Task: estimate the PBE result for ordered Al0.125Ga0.875N [F-43m, cubic].
Answer: ΔE_f -0.57 eV/atom

Q: What does PBEsol give for a neutral Al-site vacancy (VAl) in Cu2ScAlO4 [P2/m, monoclinic] (periodic cell with 32 atoms)?
A: The mean radial displacement of the defect's first coordination shell (positive outward) is 0.333 angstrom and the maximum host-atom displacement Δr_max is 0.390 angstrom.

Task: estimate the BLYP result for V2CoNiSiGe [I212121] (remark: doubtful: it includes the strain energy of another functional's geometry).
Answer: E_mix (ref. V2CoNiSi2 and V2CoNiGe2, both P-4m2) -2.285 meV per atom

Task: estimate the HSE06@PBE result for B1 AlN.
Answer: calculated bandgap energy 5.79 eV
Experimentally, AlN (wurtzite, P63mc) has a band gap of 6.23 eV (direct).

Task: estimate the PBE+U result for Sr2SbVO6 [Fm-3m, cubic] (remark: doubtful).
Answer: DOS within ~0.4 eV of E_F 0.314 states/eV per atom and spin polarization P close to the Fermi level 100 %

Task: estimate the PBEsol result for HfGeSi4N8 [Pm].
Answer: D_calc 4.826 g/cm³, ⟨d_NN⟩ 1.764 angstrom, a-axis length 7.783 angstrom, b-axis length 3.014 angstrom, cell parameter along the c axis 7.815 angstrom and conventional unit cell angle β 116.8 °

Task: estimate the PBE result for ordered Sr0.5Ca0.5Br0.5Cl1.5 [R3m, rhombohedral].
Answer: CBM effective mass 0.37 m₀

Q: What does PBEsol give for LiPt(11-20) surface [P-6m2, hexagonal] (4.1 Å thick) (remark: doubtful: it includes the strain energy of another functional's geometry)?
A: The surface energy is 1.76 J m⁻².

Task: estimate the revPBE result for the (001) surface of GaAl2 [I4/mmm] (11.7 Å film) (remark: doubtful).
Answer: DOS within ~0.2 eV of E_F 0.397 states/eV per atom

Task: estimate the revPBE result for CdMnTe2(11-20) surface [P-3m1, trigonal] (8.3 Å thick) (remark: doubtful: it includes the strain energy of another functional's geometry).
Answer: surface energy -0.11 J m⁻²

Task: estimate the PBE result for orthorhombic Bi2Se3(001) surface (11.4 Å thick).
Answer: electron affinity (EA) 4.23 eV

Task: estimate the PBEsol result for a vanadium-for-Ti substitution in delta-TiH2 [Fm-3m, cubic] (1/8 substitution) (remark: doubtful: the average over energy may be far from the value at the Fermi level itself, and can even change the other way).
Answer: DOS within ~0.4 eV of E_F 0.495 states/eV per atom

Task: estimate the PET-OMat-S (machine-learned potential) result for TiVCo2Si2 [P21/m, monoclinic].
Answer: V/N 12.5 Å³/atom

Q: What does PET-OMat-S (machine-learned potential) give for ordered W0.5Mo0.5GeSi(010) surface [Cm, monoclinic] (4.9 Å thick)?
A: The surface energy is 2.02 J m⁻².

Q: What does PBEsol give for InTiF4 [P-43m]?
A: The maximum local spin moment is 0.865 μ_B.

Task: estimate the rev-vdW-DF2 result for Ga3Nb3N8 [Pm, monoclinic].
Answer: ΔE_f -0.63 eV/atom

Q: What does PBEsol give for the (101) surface of defect stannite ZnIn2Se4 [I-42m] (5.1 Å film)?
A: The electron affinity (EA) is 4.81 eV.

Task: estimate the PBE+D3(BJ) result for a nanosheet of ordered In0.75Ga0.25Se [Pm, monoclinic] (1L).
Answer: cleaving energy 0.30 J m⁻²

Task: estimate the PBEsol result for the (001) surface of HfZrO4 [P21] (15.7 Å film).
Answer: ⟨d_NN⟩ 2.035 angstrom, extent of the slab's atomic coordinates along the surface normal 14.81 angstrom and shortest interatomic contact 1.929 angstrom

Q: What does PBEsol give for AlVC2(11-20) surface [P63mc, hexagonal] (8.2 Å thick)?
A: The IP is 4.55 eV.

Task: estimate the HSE06@PBE result for a neutral Ga-on-Al antisite (site 1 of 4) in Ga4Al4P7As [P3m1] (48-atom cell).
Answer: calculated largest spacing between adjacent energy levels near the Fermi level 1.821 eV and calculated electronic gap between occupied and empty levels 1.821 eV

Task: estimate the PET-OMat-S (machine-learned potential) result for PdNiGe2 [Pmm2, orthorhombic].
Answer: c44 51.96 GPa, Poisson's ratio ν_H in the Hill approximation 0.363, polycrystalline P-wave velocity 4.422 km s⁻¹, transverse sound velocity v_t of the polycrystalline aggregate 2.052 km s⁻¹ and θ_D from the mean sound velocity 280.7 K

Q: What does PBEsol give for a Cl-for-N substitution (ClN) in HfWN2 [P-6m2, hexagonal] (1/18 substitution)?
A: The DOS within ~0.4 eV of E_F is 0.404 states/eV per atom.

Q: What does PBEsol give for zeta-Fe2N-type W2C?
A: The a-axis length is 4.716 angstrom, the b-axis length is 6.040 angstrom and the cell parameter along the c axis is 5.181 angstrom.
As measured, it has a = 4.719, b = 6.017, c = 5.181 Å (single crystal, single-crystal X-ray diffraction, on the paper's own axes).